Crystal, Space group, System, Method, Theoretical band gap [eV], experimental value
H7NPb2S, #9, -, B1WC, 2.2, -
Al6Ti, #12, -, HSE06, 0.0, -
NiO4V, #12, +1.5% uniaxial strain along [010], r2SCAN+rVV10, 0.0, -
BaIrRh2In4, R-3m, +1.5% biaxial strain in the (11-20) plane, optB88-vdW, 0.0, -
InTe, #12, -, r2SCAN, 1.1, "InTe (I4/mcm): band gap = 0.22 eV (polycrystal, optical absorption)"
Hf2MoSe2Te4, #156, -, LDA, 0.0, -
Sn2Pt2S6TeSe, P1, -, rVV10, 0.0, -
Co4LuNaO8, #216, -, rSCAN, 1.7, -